First-principles data

1. intermetallic YScCu₄ [F4̄3m, No. 216]: r²SCAN volume 15.8 Å³ per atom
2. intermetallic Ca₄ZnIn [C2/c, No. 15]: r²SCAN volume 31.7 Å³ per atom
3. rubidium strontium indium antimonide (Rb₂SrInSb₂) [Ibam, No. 72]: r²SCAN+rVV10 volume 40.1 Å³ per atom
4. FeRh3Ir6 [P21/m]: r²SCAN volume 13.9 Å³ per atom
5. Sc3Ni2PdGa3 [P-62m]: r²SCAN volume 16.0 Å³ per atom
6. sodium yttrium zinc chloride (NaYZnCl₆) [P3̄1c, No. 163]: r²SCAN+rVV10 volume 24.6 Å³ per atom
7. intermetallic Fe₃Ga₄ [C2/m, No. 12]: r²SCAN volume 13.7 Å³ per atom; vs lab value: volume = 13.88 Å³/atom (diffraction)
8. Y₂CaCSb [P4/mmm, No. 123]: r²SCAN volume 23.5 Å³ per atom
9. LiPuO3 [Pnma]: r²SCAN+U volume 12.6 Å³ per atom
10. intermetallic Ba₂Ag₄Au₃In [P4̄m2, No. 115]: r²SCAN volume 24.8 Å³ per atom
11. platinum copper boride (Pt₉Cu₃B₅) [P6̄2m, No. 189]: r²SCAN volume 12.3 Å³ per atom
12. C₁₂H₂₀N₁₂Na₂NiO₁₈ [P1̄, No. 2]: r²SCAN+rVV10 volume 8.9 Å³ per atom